Simulation summary

PET-MAD-S 1.6 (machine-learned potential) run on TiVSi₂ [#166] finished: Voigt–Reuss–Hill shear modulus = 60.22 GPa, aggregate Young's modulus Y (VRH) = 156.0 GPa, second-order elastic constant C11 = 203.3 GPa, second-order elastic constant C12 = 67.07 GPa, second-order elastic constant C13 = 106.4 GPa, second-order elastic constant C33 = 175.4 GPa
LDA run on cobaltous oxide [#119] finished: magnetic moment = 0.0 μ_B/atom
rev-vdW-DF2 run on cubic potassium metaniobate, -0.8% axial strain in the [111] direction finished: mean atomic volume = 13 Å³/atom [measured: unstrained KNbO3 (P4mm): volume = 12.98 Å³/atom (diffraction)]
PBEsol run on TaNbCo6 [P-6m2], -1.2% biaxial strain in the (0001) plane finished: mean atomic volume = 11 Å³/atom
r2SCAN run on ordered InTe₀.₅S₀.₅ [#69], (001) in-plane biaxial strain of +0.8% finished: strain energy = 0.619 meV/atom, mean in-plane stress (negative in compression) = 0.439 GPa
PBEsol run on NaKNiF4 [I4mm], +1.2% biaxial strain in the (001) plane finished: magnetic moment = 0.3 μ_B/atom
PBEsol run on ordered Hf₀.₂Zr₀.₈O₂ [#87], (001) in-plane biaxial strain of +1.5% finished: strain along the (001) plane normal = -0.552 %
PBEsol run on Ga₂Al₂GeO₈ [#12], -0.5% axial strain in the [010] direction finished: mh* (harmonic average over directions) = 2.807 m0, strain energy = 0.286 meV/atom, stress along the uniaxial loading direction (positive for tension) = -1.604 GPa
MACE-MPA-0 (machine-learned potential) run on MgZn4S4Se [R3m], +1.5% biaxial strain in the (10-10) plane finished: mean atomic volume = 22 Å³/atom
LDA run on titanium monosilicide [#65], (001) in-plane biaxial strain of +2% finished: computed E_gap = 0.0 eV [measured: unstrained TiSi (Pnma): band gap = 0 eV (metallic, no gap)]
PBE run on HfTiBN [#160], (0001) in-plane biaxial strain of -1% finished: density of states within about 0.2 eV of the Fermi energy = 0.222 states/eV per atom, average vF = 4.275 10⁵ m/s, strain energy = 3.280 meV/atom, mean in-plane stress (negative in compression) = -4.419 GPa
SevenNet-0+D3(BJ) (machine-learned potential) run on ordered GaTe₀.₂₅Se₀.₇₅ [#156], -0.5% axial strain in the [0001] direction finished: min. optical phonon freq. at Γ (imag. as negative) = 19.52 cm^-1